DFT results

Al6Fe5 (space group Immm, #71) was studied in DFT (PBEsol), where its density of electronic states g(E) within roughly 0.4 eV on either side of the Fermi level equals 0.874 states/eV per atom, its spin polarization near E_F equals -40.61 % and its largest local magnetic moment (spin contribution) equals 1.791 Bohr magnetons.
Within BEEF-vdW, VAg8 (space group I4/mmm) (spins ferromagnetic) is found to have a density of electronic states g(E) within roughly 0.4 eV on either side of the Fermi level of 0.616 states/eV per atom, a spin polarization near E_F of 48.08 % and a largest local magnetic moment (spin contribution) of 2.801 Bohr magnetons.
Cu2Mn (space group P21/m, #11) was studied in DFT (PBEsol), where its density of electronic states g(E) within roughly 0.4 eV on either side of the Fermi level equals 0.458 states/eV per atom and its largest local magnetic moment (spin contribution) equals 3.148 Bohr magnetons.
Within hybrid DFT (HSE06), TaPtSi (space group Pnma) is found to have a density of electronic states g(E) within roughly 0.4 eV on either side of the Fermi level of 0.395 states/eV per atom.
Ba3Fe2Se9Sr (space group P3m1, #156) (pressure: 6 GPa) was studied in hybrid DFT (HSE06) (remark: not the ground state; doubtful: the cell's symmetry or starting geometry may have kept it from a lower structure), where its density of electronic states g(E) within roughly 0.4 eV on either side of the Fermi level equals 0.437 states/eV per atom, its spin polarization near E_F equals -4.48 % and its largest local magnetic moment (spin contribution) equals 3.679 Bohr magnetons.
Mn8TaZr3 (space group R3m, #160) (treated as non-magnetic) was studied in SOGGA, where its density of electronic states g(E) within roughly 0.4 eV on either side of the Fermi level equals 1.489 states/eV per atom.
orthorhombic Al6Mn ([001] axis strained by -2.25%, remaining dimensions unchanged) was studied in DFT (PBEsol), where its density of electronic states g(E) within roughly 0.4 eV on either side of the Fermi level equals 0.340 states/eV per atom, its E_strained − E_unstrained equals 4.481 meV/atom and its uniaxial stress σ (positive in tension) equals -4.376 GPa.
Ta3GaC2 (space group P63/mmc) was studied in DFT (LDA), where its density of electronic states g(E) within roughly 0.4 eV on either side of the Fermi level equals 0.228 states/eV per atom.
Ba3Fe2NbS9 (space group P-3m1, #164) (pressure: 0.5 GPa) was studied in hybrid DFT (HSE06), where its density of electronic states g(E) within roughly 0.4 eV on either side of the Fermi level equals 0.280 states/eV per atom, its spin polarization near E_F equals -1.10 % and its largest local magnetic moment (spin contribution) equals 3.959 Bohr magnetons.
Mn3NiPt4 (space group Cmmm, #65) (ε_[100] = +1.2%, uniaxial) was studied in DFT (r2SCAN), where its density of electronic states g(E) within roughly 0.4 eV on either side of the Fermi level equals 0.564 states/eV per atom and its largest local magnetic moment (spin contribution) equals 3.906 Bohr magnetons.
GeSi3Sn2 (space group P3m1, #156) (-3% equibiaxial strain in (0001), other strain components zero) was studied in mBEEF, where its density of electronic states g(E) within roughly 0.4 eV on either side of the Fermi level equals 0.160 states/eV per atom.
Within DFT (r2SCAN), IrLaSi (space group P213, #198) is found to have a density of electronic states g(E) within roughly 0.4 eV on either side of the Fermi level of 0.356 states/eV per atom.
Within DFT (PBEsol), Ag5O4SSb (space group P4/nmm, #129) is found to have a density of electronic states g(E) within roughly 0.4 eV on either side of the Fermi level of 0.141 states/eV per atom.
MoReS2Te2 (space group Cm, #8) (+1.2% shear, axes [001] and [010]) was studied in optB88-vdW, where its density of electronic states g(E) within roughly 0.4 eV on either side of the Fermi level equals 0.268 states/eV per atom.
CaO8Pd4 (space group R-3m, #166) ((0001) biaxial strain, ε = +3%) was studied in BEEF-vdW (remark: doubtful: the average over energy may be far from the value at the Fermi level itself, and can even change the other way), where its density of electronic states g(E) within roughly 0.4 eV on either side of the Fermi level equals 0.729 states/eV per atom.
CuNiO2 (space group Pmmm, #47) ([010] axis strained by +1%, remaining dimensions unchanged) was studied in HISS, where its density of electronic states g(E) within roughly 0.4 eV on either side of the Fermi level equals 0.206 states/eV per atom.
Fe2GeMn2Sc4Si3 (space group Pm, #6) ((010) biaxial strain, ε = +3%) was studied in DFT (PBEsol), where its density of electronic states g(E) within roughly 0.4 eV on either side of the Fermi level equals 0.707 states/eV per atom, its spin polarization near E_F equals 3.04 %, its largest local magnetic moment (spin contribution) equals 1.579 Bohr magnetons, its E_strained − E_unstrained equals 10.88 meV/atom and its direction-averaged in-plane stress σ_ip (positive for tension) equals 4.122 GPa.
Within rMS-RPBEl, N5Nb6O (space group I4/mmm, #139) is found to have a density of electronic states g(E) within roughly 0.4 eV on either side of the Fermi level of 0.576 states/eV per atom.
Fe2Na2OSe2 (space group I4/mmm, #139) (spin spiral, turn angle 90°) was studied in BLYP, where its density of electronic states g(E) within roughly 0.4 eV on either side of the Fermi level equals 0.477 states/eV per atom, its largest local magnetic moment (spin contribution) equals 3.450 Bohr magnetons and its energy referenced to the calculation started from parallel spins equals -3.630 meV per Fe atom. Measurements on Fe2Na2OSe2 (I4/mmm) find an ordered moment of 3 μB (powder, for Fe, 57Fe Mössbauer hyperfine field extrapolated to 0 K).
Ti3Ru3IrPt2Sn3 (space group Imm2) (+2.25% uniaxial strain along [100]) was studied in rev-vdW-DF2 (remark: doubtful: the average over energy may be far from the value at the Fermi level itself, and can even change the other way), where its density of electronic states g(E) within roughly 0.4 eV on either side of the Fermi level equals 0.406 states/eV per atom.
Within hybrid DFT (HSE06), HfNi3P4PdTi2 (space group Pm, #6) (in the HfTi2PdNi3As4 lattice) is found to have a density of electronic states g(E) within roughly 0.4 eV on either side of the Fermi level of 0.189 states/eV per atom.
S8Sn3Ta (space group P-3m1, #164) (-1.5% equibiaxial strain in (0001), other strain components zero) was studied in r2SCAN+D3(BJ), where its density of electronic states g(E) within roughly 0.4 eV on either side of the Fermi level equals 0.155 states/eV per atom, its E_strained − E_unstrained equals 6.059 meV/atom and its direction-averaged in-plane stress σ_ip (positive for tension) equals -2.966 GPa.
TaInF3 (space group Pm-3m) was studied in TASK (remark: doubtful: a missing or small moment may come from starting with too little spin, or none), where its density of electronic states g(E) within roughly 0.4 eV on either side of the Fermi level equals 1.078 states/eV per atom.
Within hybrid DFT (HSE06), Au4Ge4La3Y (space group C2/m, #12) is found to have a density of electronic states g(E) within roughly 0.4 eV on either side of the Fermi level of 0.356 states/eV per atom.
Ge2Ru4Si2TaZr2 (space group Immm, #71) was studied in DFT (r2SCAN), where its density of electronic states g(E) within roughly 0.4 eV on either side of the Fermi level equals 0.506 states/eV per atom.
C3Ge2Si7 (space group Cm, #8) was studied in N12, where its density of electronic states g(E) within roughly 0.4 eV on either side of the Fermi level equals 0.108 states/eV per atom.
Within DFT (LDA), CrFe3Nb2 (space group P63/mmc, #194) is found to have a density of electronic states g(E) within roughly 0.4 eV on either side of the Fermi level of 1.435 states/eV per atom, a spin polarization near E_F of -7.58 % and a largest local magnetic moment (spin contribution) of 0.456 Bohr magnetons.
Within SCAN, C3NbTa2 (space group I4/mmm, #139) is found to have a density of electronic states g(E) within roughly 0.4 eV on either side of the Fermi level of 0.290 states/eV per atom.
Pb3MgHg2Te6 (space group Cmmm) (at 8 GPa) was studied in vdW-DF3-opt1, where its density of electronic states g(E) within roughly 0.4 eV on either side of the Fermi level equals 0.276 states/eV per atom.
CoNiPd2Sb8 (space group P-1, #2) ((001) biaxial strain, ε = +1.5%) was studied in r2SCAN+rVV10, where its density of electronic states g(E) within roughly 0.4 eV on either side of the Fermi level equals 0.430 states/eV per atom, its E_strained − E_unstrained equals 5.892 meV/atom and its direction-averaged in-plane stress σ_ip (positive for tension) equals 2.580 GPa.
ZrTiPd2Si2 (space group P-4m2) (P-4m2 order with 67% unlike pairs) was studied in DFT (PBEsol), where its density of electronic states g(E) within roughly 0.4 eV on either side of the Fermi level equals 0.831 states/eV per atom and its E_rel (reference: P-4m2 ordering, 100% unlike pairs) equals 396.7 meV/atom.
GeLaMn2Si (space group I4mm, #107) (treated as non-magnetic) was studied in DFT (PBEsol), where its density of electronic states g(E) within roughly 0.4 eV on either side of the Fermi level equals 1.370 states/eV per atom and its total energy relative to the ferromagnetically initialized calculation equals 247.1 meV per Mn atom.